## Mg2LaRh in Cmcm
PBEsol results
atomic volume: 22.4 A^3/atom

## C2H4N2S2 in P21/c
rVV10 results
remark: doubtful
reciprocal of the direction-averaged inverse hole effective mass: 1.615 m0

## C5H4N2O2 in P21/m, no. 11, uniaxial strain ∥ [010]: -2%
rVV10 results
atomic volume: 9.4 A^3/atom
measured: unstrained C5H4N2O2 (P21/m): volume 10.17 Å³/atom (293 K, diffraction)

## Fe3Pd4 in C2/m
PET-OMat-S (machine-learned potential) results
Voigt–Reuss–Hill shear modulus: 41.21 GPa
Hill Young's modulus E_H: 112.8 GPa
VRH Poisson's ratio: 0.368
longitudinal wave speed c_L in a polycrystal: 4.449 km s⁻¹
S-wave velocity of the polycrystalline material: 2.030 km s⁻¹
Debye temperature derived from elastic moduli: 282.2 K

## Li4TiS4 in I-42m, no. 121
LDA results
calculated energy gap: 2.28 eV

## titanium(III) nitride in P63/mmc, no. 194
HSE06 results
remark: doubtful: it includes the strain energy of another functional's geometry
formation enthalpy: -1.66 eV per atom
measured: TiN (NaCl type, Fm-3m): formation enthalpy -336 kJ/mol (298 K)

## Ba2InBiO6 in P4/mmm, no. 123, P4/mmm ordered phase, 33% dissimilar pairs
r2SCAN results
atomic volume: 15.4 A^3/atom

## SnV2S5Te in P3m1, no. 156, +0.5% (0001) biaxial strain
r2SCAN+D3(BJ) results
atomic volume: 20.4 A^3/atom